Computed values

(100)-oriented NbAl surface [Cmmm]
functional: r²SCAN
surface energy per unit area: 2.08 J m-2

ZrSnO3 [R-3], La incorporated on the Sn sublattice
functional: the study of a defect in HSE06 (with r2SCAN+rVV10's lattice and size correction)
donor ionisation energy EC − ED calculated with HSE06: 0.61 eV
deepest defect level from the nearest band edge (HSE06): 0.61 eV

PdAg8Ge7Si8P24 [Cm]
functional: r²SCAN
remark: the magnetic order is undecided
net spin moment: 0.00 Bohr magnetons per atom

LiBiO2 [P4/nmm]
functional: rev-vdW-DF2
V/N: 14.0 Å^3/atom
observed: LiBiO2 (Ibam): volume 14.51 Å³/atom (diffraction)